DFT-r2SCAN predicts that CuAu-type InMg has a volumetric mass density of 5.089 g/cc, an average nearest-neighbor distance of 3.155 Å, an a of 3.229 Å, a lattice constant c of 4.355 Å and a mean bond length between the Mg site and its 12 nearest neighbours of 3.180 Å. Experiment gives it a = 3.239, c = 4.392 Å (diffraction).

DFT-HSE06 predicts that trigonal Co2In3 (space group P-3m1, no. 164) has a total magnetic moment per atom of 0.76 Bohr magnetons per atom.

DFT-r2SCAN predicts that monoclinic Cu2ZnIn2Se5 (space group Cm, no. 8) has a mean bond length between the Zn site and its 4 nearest neighbours of 2.474 Å.

DFT-PBEsol gives trigonal CsTiO6Br (space group P312, no. 149) (remark: doubtful) a static k value of 12.3.

DFT-r2SCAN gives trigonal Ga3AlP2As2 (space group P3m1, no. 156) (+1.6% uniaxial strain along [1-100]) an a of 3.965 Å, a lattice constant c of 12.90 Å, a volumetric mass density of 4.279 g/cc, an average nearest-neighbor distance of 2.393 Å, a shortest Al–neighbor distance in the first coordination shell of 2.393 Å and a d_max from Al to its first coordination shell of 2.466 Å.

DFT-PBEsol gives rhombohedral Ta2CuAl3 (space group R-3m, no. 166) a volume of 14.7 Å³ per atom.

SevenNet-0 (machine-learned potential) gives trigonal Nb2W3Ta4 (space group P-3m1, no. 164) a bulk modulus B of 233 GPa.

PBEsol+D3(BJ) gives monoclinic Rb4H2O2BrCl (space group Pm, no. 6) an E_f of -1.68 eV atom⁻¹.

DFT-HSE06 predicts that trigonal Ba2CaS3 (space group P-3m1, no. 164) (remark: doubtful: it includes the strain energy of another functional's geometry) has an E_f of -2.26 eV atom⁻¹.

DFT-PBEsol predicts that tetragonal Cu2Ag (space group P4/nmm, no. 129) has a lowest zone-center optical phonon frequency (negative if imaginary) of 58.92 cm⁻¹.

rMS-RPBEl predicts that CsKS2 (space group Imm2) has an E_f of -0.93 eV atom⁻¹.

DFT-HSE06 gives orthorhombic ordered Sc0.5In0.5N (space group Amm2, no. 38) an a of 4.569 Å, a unit-cell parameter b of 4.570 Å, a lattice constant c of 13.71 Å, a volumetric mass density of 6.537 g/cc and an average nearest-neighbor distance of 2.251 Å.